Simulation summary

When La2YScO6 (Cm) is calculated with DFT-LDA, the volume is 13.6 Å³ per atom.
We ran DFT-LDA on a neutral germanium vacancy in GeAlAsSe (P4/mmm) (32-atom simulation cell) and found that its density of states within about 0.4 eV of the Fermi level is 0.254 states/eV per atom.
We ran GGA-PBE on a neutral Al vacancy (next to 9 Al and 5 Ru) in Ru2Al3 (I4/mmm) (45-atom cell) and found that its density of states within about 0.4 eV of the Fermi level is 0.384 states/eV per atom.
We ran DFT-LDA on Sc4In3N7 (C2/m) and found that its calculated widest gap near the Fermi level is 1.291 eV and its calculated gap between filled and empty levels is 1.291 eV.
We ran r²SCAN on the (110) surface of zinc-blende InSb (F-43m) (13.8 Å film) and found that its mean distance to the nearest neighbour is 2.827 Å, its distance between the film's outermost nuclei is 12.18 Å and its shortest distance between two atoms is 2.812 Å.
When Ga4P3N (P-43m) is calculated with r²SCAN, the volume is 17.7 Å³ per atom.
We ran DFT-LDA on the (11-20) surface of Y2Ni2SiTe (R3m) (8.6 Å thick film) and found that its surface energy is 1.48 J/m².
We ran MS2 on M'-YTaO4 (remark: doubtful: it includes the strain energy of another functional's geometry) and found that its formation energy is -3.44 eV per atom. Experimentally, it has a formation enthalpy of -2067 kJ/mol (M' monoclinic, powder, 298 K, oxide melt solution calorimetry with literature oxide enthalpies).
When a free-standing 2D crystal of ScBiSb2Te6 (Cm) (3-layer slab) is calculated with HSE (remark: doubtful), the ionization energy is 5.81 eV.
When an antimony substitutional on tin in TiSnO4 (I-4m2) (sublattice concentration 1/5) is calculated with DFT-LDA, the lattice constant a is 3.833 Å, the lattice constant c is 10.13 Å and the change in volume per atom is -0.050 %.
When CaMoO4 (I41/a) is calculated with PET-OMat-S+D3(BJ) (machine-learned potential), the elastic constant C44 is 33.18 GPa, the Poisson's ratio (Hill average) is 0.308, the longitudinal speed of sound in a polycrystal is 5.465 km/s, the transverse speed of sound in a polycrystal is 2.877 km/s and the elastic Debye temperature is 407.0 K. As measured, it has a C44 of 36.9 GPa (tetragonal 4/m, single crystal), a Poisson's ratio of 0.29, a longitudinal speed of sound of 5.601 km/s (tetragonal, single crystal, 298 K, Hill average of single-crystal constants, adiabatic, ultrasonic pulse), a transverse speed of sound of 3.066 km/s (tetragonal, single crystal, 298 K, Hill average of single-crystal constants, adiabatic, ultrasonic pulse) and a Debye temperature of 432.8 K (298 K, from elastic constants, Hill average from single-crystal elastic constants, ultrasonic pulse).
We ran PET-OMat-S (machine-learned potential) on the (110) surface of half-Heusler TiNiSi (7.9 Å thick film) and found that its surface energy is 2.28 J/m².
We ran r²SCAN on neutral antisite tin on the zirconium sublattice in Ba2ZrSnO6 (Fm-3m) (supercell size: 40 atoms, reference: pure elements) and found that its formation energy is 5.88 eV.
We ran rev-vdW-DF2 on Mo2SeTe3 (Pm) and found that its formation energy is -0.31 eV per atom.
We ran PET-OMat-S (machine-learned potential) on a neutral nitrogen vacancy (site 1 of 2) in BN (P-6m2) (B-rich case, periodic cell with 48 atoms) (remark: doubtful: it includes the strain energy of another functional's geometry) and found that its formation energy is 4.54 eV.
We ran RPBE on the (110) surface of chalcopyrite CuAlSe2 (I-42d) (8.0 Å film) and found that its electron affinity is 3.65 eV.